{"formula": "monoclinic HfZrS2Se2", "sg": "C2", "xc": "rSCAN", "remark": "doubtful: it includes the strain energy of another functional's geometry", "formation enthalpy [eV atom⁻¹]": -1.4}
{"formula": "monoclinic Hf2Al3NbC6", "sg": "C2", "xc": "MACE-MPA-0 (machine-learned potential)", "formation enthalpy [eV atom⁻¹]": -0.2}
{"formula": "trigonal Nb3VC2", "sg": "P3m1", "xc": "r2SCAN", "formation enthalpy [eV atom⁻¹]": -0.6}
{"formula": "MgPt3N3F3", "sg": "Pm", "xc": "PBEsol", "remark": "doubtful: it includes the strain energy of another functional's geometry", "formation enthalpy [eV atom⁻¹]": -0.5}
{"formula": "tetragonal MoGeSi", "sg": "I4mm", "xc": "PBE", "formation enthalpy [eV atom⁻¹]": -0.3}
{"formula": "orthorhombic CdZnGeO4", "sg": "Pmma", "xc": "LDA", "formation enthalpy [eV atom⁻¹]": -1.7}
{"formula": "Sn2GeSe6", "sg": "P-31m", "xc": "r2SCAN+D3(BJ)", "formation enthalpy [eV atom⁻¹]": -0.3}
{"formula": "tetragonal MgZnF4", "sg": "I41md", "xc": "vdW-DF-cx", "remark": "doubtful: it includes the strain energy of another functional's geometry", "formation enthalpy [eV atom⁻¹]": -3.0}
{"formula": "orthorhombic HfWV2O8", "sg": "Pmmm", "xc": "LDA", "formation enthalpy [eV atom⁻¹]": -3.0}
{"formula": "cubic BST50", "sg": "Fm-3m", "xc": "LDA", "formation enthalpy [eV atom⁻¹]": -3.6}
{"formula": "ferroelectric LiNbO3", "sg": "R3c", "experimental value": "formation enthalpy = -1365.2 kJ/mol (hexagonal, 298 K)", "xc": "r2SCAN", "formation enthalpy [eV atom⁻¹]": -2.8}
{"formula": "monoclinic hafnium titanate", "sg": "P21/m", "experimental value": "HfTiO4 (orthorhombic alpha-PbO2 type, disordered, Pbcn): formation enthalpy = -2034 kJ/mol (powder, 298 K, oxide-melt solution calorimetry with tabulated oxide enthalpies)", "xc": "PBE", "remark": "doubtful: it includes the strain energy of another functional's geometry", "formation enthalpy [eV atom⁻¹]": -3.2}
{"formula": "rock-salt barium selenide", "sg": "Fm-3m", "experimental value": "formation enthalpy = -89 kcal/mol, or -1.93 eV/atom (298.15 K)", "xc": "PBE+D4", "remark": "doubtful: it includes the strain energy of another functional's geometry", "formation enthalpy [eV atom⁻¹]": -2.1}
{"formula": "orthorhombic indium bismuthide", "sg": "Immm", "xc": "LDA", "remark": "doubtful: it includes the strain energy of another functional's geometry", "formation enthalpy [eV atom⁻¹]": 0.0}
{"formula": "trigonal LaYScTl9", "sg": "P3m1", "xc": "MACE-MPA-0 (machine-learned potential)", "formation enthalpy [eV atom⁻¹]": -0.2}
{"formula": "T′-Nd2CuO4", "sg": "I4/mmm", "xc": "r2SCAN", "formation enthalpy [eV atom⁻¹]": -2.8}
{"formula": "monoclinic In5PAs4", "sg": "Cm", "xc": "r2SCAN", "formation enthalpy [eV atom⁻¹]": -0.4}
{"formula": "orthorhombic Hf2Zr3TiC2N4", "sg": "Amm2", "xc": "PBEsol", "remark": "doubtful: it includes the strain energy of another functional's geometry", "formation enthalpy [eV atom⁻¹]": -1.6}
{"formula": "tetragonal Co2GaAl", "sg": "P4/mmm", "xc": "SevenNet-l3i5 (machine-learned potential)", "formation enthalpy [eV atom⁻¹]": -0.5}
{"formula": "GeSi2O6", "sg": "C222", "xc": "SevenNet-l3i5 (machine-learned potential)", "formation enthalpy [eV atom⁻¹]": -2.4}
{"formula": "rock-salt ScN", "sg": "Fm-3m", "experimental value": "formation enthalpy = -75 kcal/mol (298 K)", "xc": "PBEsol", "formation enthalpy [eV atom⁻¹]": -2.1}
{"formula": "orthorhombic Ga4AlPN4", "sg": "Imm2", "xc": "SevenNet-0 (machine-learned potential)", "formation enthalpy [eV atom⁻¹]": -0.4}
{"formula": "monoclinic Fe2Ni3Al5", "sg": "C2/m", "xc": "PET-OMat-S (machine-learned potential)", "formation enthalpy [eV atom⁻¹]": -0.5}
{"formula": "rhombohedral Na5Li3HfO6", "sg": "R3", "xc": "PBEsol", "formation enthalpy [eV atom⁻¹]": -2.0}